We ran r2SCAN meta-GGA on BaCu3 in Pmmn, no. 59 and found that its volume per atom is 21.3 Å^3/atom.
When V3Mo3Ru in P2_1/m, no. 11 is calculated with r2SCAN meta-GGA, the volume per atom is 14.3 Å^3/atom.
We ran r2SCAN meta-GGA on BaGa3Sn in I4mm, no. 107 and found that its volume per atom is 24.9 Å^3/atom.
We ran r2SCAN+rVV10 on Na2PmDyTe4 in P2/m, no. 10 and found that its volume per atom is 31.7 Å^3/atom.
When MnNi3Al4 in Pmmm, no. 47 is calculated with r2SCAN meta-GGA, the volume per atom is 12.2 Å^3/atom.
We ran r2SCAN meta-GGA on Au6Ga2Al in C2/m and found that its volume per atom is 17.8 Å^3/atom.
When C5H4CaN2O5 in P2_1/c, no. 14 is calculated with r2SCAN+rVV10, the volume per atom is 9.5 Å^3/atom. Experimentally, C5H4CaN2O5 (P21/c) has a volume of 9.88 Å³/atom (295 K, diffraction).
We ran r2SCAN meta-GGA on CuMg4Al9Si9O36 in P2 and found that its volume per atom is 13.2 Å^3/atom.
When SrZr2N3 in Immm, no. 71 is calculated with r2SCAN meta-GGA, the volume per atom is 15.1 Å^3/atom.
We ran r2SCAN meta-GGA on V2O5 in Fdd2, no. 43 and found that its volume per atom is 20.0 Å^3/atom. As measured, V2O5 (Pmmn) has a volume of 12.80 Å³/atom (292 K, diffraction).
When KCmGeSe4 in P2_1, no. 4 is calculated with r2SCAN+rVV10, the volume per atom is 28.6 Å^3/atom.
We ran r2SCAN meta-GGA on Na4Sc3US8 in R-3m, no. 166 and found that its volume per atom is 21.0 Å^3/atom.